## CsBiGeS4 [P21/c, no. 14]
PBE+D3 results
atomic volume: 28.1 Å^3/atom
observed: volume = 28.72 Å³/atom (153 K, diffraction)

## LaTe3 [Cmcm]
RPBE results
remark: it relaxed far from the starting structure
atomic volume: 39.2 Å^3/atom

## triclinic zinc molybdate
LDA results
atomic volume: 13.8 Å^3/atom
observed: volume = 14.27 Å³/atom (diffraction)

## fluorite-type SrCl2 [Fm-3m]
MS2 results
atomic volume: 28.3 Å^3/atom
observed: volume = 28.23 Å³/atom (diffraction)

## Cs2ZnGe3Se8 [P212121, no. 19]
HSE06+D3 results
atomic volume: 28.6 Å^3/atom
observed: volume = 30.14 Å³/atom (293 K, diffraction)

## Fe2As [P4/nmm]
rev-vdW-DF2 results
atomic volume: 12.5 Å^3/atom
observed: volume = 13.10 Å³/atom (diffraction)

## hexagonal Pd2Ge [P-62m, no. 189]
HSEsol results
atomic volume: 14.5 Å^3/atom

## ferberite (iron tungstate) [P2/c, no. 13]
PBEsol results
atomic volume: 10.7 Å^3/atom
observed: volume = 11.26 Å³/atom (diffraction)

## hP12-tungsten diboride [P63/mmc, no. 194]
revPBE+D3 results
atomic volume: 8.9 Å^3/atom
observed: volume = 8.91 Å³/atom (diffraction)

## KInSe2 [C2/c]
vdW-DF-cx results
atomic volume: 31.7 Å^3/atom
observed: volume = 31.17 Å³/atom (diffraction)

## half-Heusler ErPdBi
HSE06+D3 results
atomic volume: 23.0 Å^3/atom

## CrCl2 (chromium(II) chloride) [Pnnm, no. 58]
vdW-DF2 results
atomic volume: 24.7 Å^3/atom
observed: volume = 23.00 Å³/atom (diffraction)